compound  space group  system  measured  functional  remark  result
rutile-type SiO2  -  -  optical gap 8.75 eV (single crystal, 290 K, optical absorption threshold)  SOGGA11-X  -  calculated widest gap in the density of states around EF 10.29 eV; calculated HOMO-LUMO gap 10.29 eV
triclinic CuWO4(110)  P-1  6.9 Å film  -  HSE06  not the ground state  ionization potential (IP) 7.92 eV
Pd5PtB4  C2  -  -  PBEsol  -  E_form -0.20 eV per atom
HgTe  P3221  Ge substituting for Hg, 1 in 12  undoped HgTe (F-43m): band gap 0.0 eV (300 K)  HSE06  -  calculated widest gap in the density of states around EF 1.177 eV; calculated HOMO-LUMO gap 1.177 eV
trigonal Cs3Cl2Br(10-10)  P-3m1  12.8 Å film  -  PBEsol+D3(BJ)  -  calculated smallest valence-to-conduction band gap at the same k-point 3.792 eV
orthorhombic MnTeMoO6  P2_12_12  isolated sheet, 2 layers  -  HSE03  not the ground state  magnetic moment per atom 0.56 Bohr magnetons per atom
monoclinic Cd4SiSe6  Cc  In substituting for Si, 1 in 4  -  PBEsol  doubtful  total magnetic moment per cell 0.112 μB; max. atomic spin moment ms 0.030 μB
Nb5Mo4Ru  P4/mmm  (110) surface, 4.5 Å film  -  PBEsol  -  work function φ 4.49 eV
rhombohedral Ti3AlC  R-3m  In substituting for Al, 1 in 7  -  PBEsol  -  D(E) averaged from about 0.4 eV below to about 0.4 eV above EF 0.671 states/eV per atom
triclinic Ba2Mg3Si4  P-1  Ga substituting for Si (site 2 of 4), 1 in 16  -  rMS-RPBEl  -  D(E) averaged from about 0.4 eV below to about 0.4 eV above EF 0.242 states/eV per atom
cubic NiHg4  Im-3m  neutral N interstitial defect, 25-atom cell  -  r2SCAN  -  D(E) averaged from about 0.4 eV below to about 0.4 eV above EF 0.325 states/eV per atom
monoclinic Ca2Pd2Ge(010)  C2/c  11.2 Å film  -  r2SCAN  -  work function φ 3.36 eV
HgZn3SSe3  Cm  (010) surface, 10.0 Å film  -  LDA  -  ionization potential (IP) 5.85 eV
rhombohedral BaLaTe2  R-3m  P substituting for Te, 1 in 14  -  r2SCAN+SOC  -  energy of substitution 0.35 eV
monoclinic Sc5S2(001)  C2/c  6.2 Å film  -  HSE06  -  work function φ 3.30 eV
Y2C3N6  C2/m  Al substituting for C (site 1 of 2), 1 in 9  -  HSE06  -  calculated widest gap in the density of states around EF 2.077 eV; calculated HOMO-LUMO gap 2.077 eV; total magnetic moment per cell 1 μB; max. atomic spin moment ms 0.608 μB